Calculated properties

TiN electrode on a HfO$_{2}$/SiO$_{2}$ bilayer (1.9 nm/0.7 nm) with an oxygen plane containing 3 nitrogen and a contact plane containing 1 aluminum and 3 gallium; our DFT code (LDA); threshold voltage: 0.404 V; log10 of the gate leakage: -4.87 A/cm²; effective work function: 4.61 eV; work of separation: 6.06 J/m²
LaCuSe2 in P3m1; r2SCAN meta-GGA; volume: 25.6 Å³/atom; vs experiment: LaCuSe2 (P21/c): volume 23.06 Å³/atom (diffraction)
glaserite-type K$_{3}$TmV$_{2}$O$_{8}$; r2SCAN meta-GGA; density: 3.84 g/cm³; energy above competing phases: -35 meV/atom
Ca$_{8}$H in Fm$\bar{3}$m; r2SCAN meta-GGA; formation energy: -0.07 eV/atom
LuIr2B2 in Fddd; r2SCAN meta-GGA; net magnetic moment: 0.00 μB/atom
antiperovskite La$_{3}$AlC; r2SCAN+rVV10; density: 5.38 g/cm³; energy above competing phases: 41 meV/atom; cohesive energy: 5.11 eV/atom; states at Fermi level: 0.62 per eV per atom
CuFe$_{2}$S$_{6}$ in P2$_{1}$/c; r2SCAN+rVV10; formation energy: -0.40 eV/atom
RbCdHfF$_{7}$ in Cmcm; r2SCAN meta-GGA; volume: 16.0 Å³/atom
SrAl$_{2}$SiC$_{3}$ in P4$_{2}$/mmc; r2SCAN meta-GGA; formation energy: -0.14 eV/atom
Zn$_{3}$S$_{2}$Cl$_{2}$ in Pmmm, $\mathrm{Li_{Zn}}$ center; the study of a defect (r2SCAN, against HSE06's band edges, with one trapped carrier's self-interaction removed); defect's formation energy in mid-gap, under the growth that favours it: 0.29 eV
lithium-doped ZnSe with a dopant concentration of 10^17.5 cm⁻³, grown at 1000 °C and anion share 1; VASP (PBEsol with hybrid band edges); log10 of the holes per cm³: 17.04; supersaturation: -0.769 eV
rutile ZnF2 in P42/mnm; r2SCAN+U, scaled to measurement; energy of Mn²⁺'s emission from r2SCAN+U: 2.11 eV
SrInSiH in P-3m1; r2SCAN+rVV10; formation energy: -0.42 eV/atom
Rb2Li2SiO4 in P-1; r2SCAN meta-GGA; density: 3.19 g/cm³; energy above competing phases: 47 meV/atom; cohesive energy: 4.64 eV/atom
Li$_{3}$YSb$_{2}$ in P$\bar{3}$m1; r2SCAN meta-GGA; volume: 21.3 Å³/atom
Bi$_{2}$O$_{2}$Te in I4/mmm, (112) surface; r2SCAN+rVV10; surface energy: 0.60 J/m2